Computed values

1. orthorhombic C2HBr5 (Pnma, no. 62), at a pressure of 1.5 GPa: HSE06+D3(BJ) calculated band gap 4.0 eV
2. hexagonal iron diboride (P6/mmm, no. 191), fixed AlB2 cell: LDA calculated band gap 0.0 eV
3. rhombohedral ordered In0.2Ga0.2Al0.6P (R3m, no. 160), (0001) biaxial strain, ε = +3.6%: PBEsol0 calculated band gap 2.4 eV
4. rhombohedral COSe (R3m, no. 160), fixed COS cell: DD-r2SCANH calculated band gap 6.9 eV
5. CO2 (Pa-3), at 1 GPa: v2-sregTM calculated band gap 6.9 eV
6. orthorhombic copper indium disulfide (Fdd2, no. 43), ordered variant in I-42d: PBEsol (remark: doubtful: it relaxed to a cell whose proportions differ from the given one's by over 8%) calculated band gap 0.0 eV [measured: CuInS2 (chalcopyrite, I-42d): band gap = 1.55 eV]
7. orthorhombic La-Sn compound LaSn (Cmcm, no. 63): HSE06 calculated band gap 0.0 eV
8. monoclinic ordered Sr0.5Ca0.5PdAl2Si (C2, no. 5), (100) biaxial strain, ε = +1.2%: HSE03+SOC calculated band gap 0.0 eV
9. cubic RbKNaAgF6 (F-43m, no. 216): HSEsol calculated band gap 0.0 eV
10. triclinic tungsten sulfide tetrabromide (P-1, no. 2), at a pressure of 2 GPa: DD-r2SCANH calculated band gap 2.3 eV
11. PdAgZnIn (F-43m): HSE06 calculated band gap 0.0 eV
12. orthorhombic scandium aluminum indium fluoride Sc3AlIn2F14 (Imm2, no. 44): N12-SX calculated band gap 4.6 eV
13. Na3VSSe3 (R3m): BLYP calculated band gap 1.6 eV
14. C8H8N4O2 (P21/c), at 1.5 GPa: HSE06+D3 calculated band gap 5.6 eV
15. trigonal Cd6S2SeTe3 (P3m1, no. 156), uniaxial strain ε = +2% along [0001]: AM05 calculated band gap 0.0 eV
16. Chevrel-phase Mo3S4, [11-20], [0001] shear strain component = +4.5%: PBEsol calculated band gap 0.0 eV [measured: unstrained Mo3S4 (Mo6PbS8 type, R-3): band gap = 0 eV (a metal, no gap)]
17. tetragonal ordered Hf2Pt2Al0.5In0.5Sb (I-4, no. 82): LDA calculated band gap 0.9 eV
18. monoclinic ordered Rb0.5K0.5Cu2Cl2I (Pm, no. 6), (100) biaxial strain, ε = +1.5%: optB88-vdW calculated band gap 2.2 eV
19. cubic scandium telluride Sc3Te4 (I-43d, no. 220), fixed Np3Te4 cell: LDA calculated band gap 0.0 eV
20. triclinic AuHO (P-1, no. 2): rev-vdW-DF2 calculated band gap 0.0 eV
21. orthorhombic francium potassium bromide Fr3KBr4 (Cmmm, no. 65): HSE06 calculated band gap 4.9 eV
22. C7H6N2O8 (C2): MS-B86bl calculated band gap 2.5 eV
23. tetragonal La-Ru-Co-In compound La2Ru3CoIn4 (P-4m2, no. 115): HSE12s calculated band gap 0.0 eV
24. orthorhombic Ti-Nb-Ru-Co compound TiNbRu2Co2 (Imm2, no. 44): HSE06 calculated band gap 0.0 eV
25. CsSrH3 (Pm-3m), +2% uniaxial strain along [001], other dimensions held: HSE06@PBE calculated band gap 3.8 eV
26. rhombohedral Sc-Fe-Pd-Zn compound Sc4FePd2Zn (R-3m, no. 166): LDA calculated band gap 0.0 eV
27. monoclinic copper mercury gallium sulfide CuHg2GaS4 (C2, no. 5): r2SCAN0 calculated band gap 1.9 eV
28. trigonal ordered Ga0.625Al0.375Te0.125Se0.875 (P3m1, no. 156): rev-vdW-DF2 calculated band gap 0.4 eV
29. hexagonal Y-Pd-Al compound YPd2Al (P6_3/mmc, no. 194), (0001) biaxial strain, ε = +1%: HSE06 calculated band gap 0.0 eV
30. 2H-silver aluminium oxide, [11-20], [1-100] shear strain component = +2.4%: HSE06 calculated band gap 2.9 eV [measured: unstrained AgAlO2 (Pna21): band gap = 2.83 eV]
31. Ni3N (P6322): HSE06 calculated band gap 0.0 eV
32. tetragonal lutetium silver sulfide LuAgS2 (I4_1md, no. 109), at a pressure of 6 GPa: HSE06 calculated band gap 1.9 eV